* ordered Sc0.25Ga0.5Al0.25N (space group P3m1): DFT (PBEsol) volume 11.8 Å³/atom
* ThNiIn (space group P-62m): DFT (PBEsol) volume 20.8 Å³/atom
* WRh3 (space group P63/mmc): DFT (PBE) volume 14.4 Å³/atom; vs experimental value: volume = 14.00 Å³/atom (diffraction)
* smithsonite (ZnCO3): MACE-MPA-0 (machine-learned potential) volume 9.9 Å³/atom; vs experimental value: volume = 9.39 Å³/atom (diffraction)
* SnPb5O8 (space group P42212): r2SCAN meta-GGA volume 18.2 Å³/atom
* Nb2CN (space group R-3m): DFT-LDA volume 10.7 Å³/atom
* GaNbO4 (space group Cmmm): DFT (PBEsol) volume 10.9 Å³/atom; vs experimental value: GaNbO4 (C2): volume = 12.59 Å³/atom (diffraction)
* ordered In0.5Ga0.5P (space group Cm): GFN1-xTB (tight binding) volume 24.1 Å³/atom